Within HSE06, kesterite Cu2Se4SnZn (+2.25% equibiaxial strain in (110)) is found to have a calculated electronic band gap of 0.63 eV. In experiments on unstrained Cu2Se4SnZn (I-4), the band gap is 1.0 eV.

Ni5PbSi (space group P4/mmm, No. 123) (keeping the Ni5GeSi lattice) was studied in HSE06, where its calculated electronic band gap equals 0.00 eV.

O5Ta2 (space group C2/m, No. 12) was studied in TPSSh, where its calculated electronic band gap equals 4.23 eV. When O5Ta2 (phase not stated) is measured, the band gap is 4.2 eV (300 K).

BiPO4 (space group Cmcm) was studied in HSE06, where its calculated electronic band gap equals 3.46 eV. In experiments on BiPO4 (phase not stated), the band gap is 3.7 eV.

AgAlTe2 (space group I-42d, No. 122) (-3% equibiaxial strain in (100)) was studied in HSE06, where its calculated electronic band gap equals 2.14 eV. Experimentally, unstrained AgAlTe2 (I-42d) has a band gap of 2.27 eV (300 K, room-temperature measurement quoted from Tell et al.).

CuAsN2 (space group C2) was studied in HSE06, where its calculated electronic band gap equals 0.00 eV.

La3O6Sc2Y (space group C2/m, No. 12) (ε_[001] = -1%, uniaxial) was studied in optPBE-vdW, where its calculated electronic band gap equals 0.00 eV.

Within mTASK, CMn2O2P2 (space group C2/m, No. 12) is found to have a calculated electronic band gap of 0.00 eV.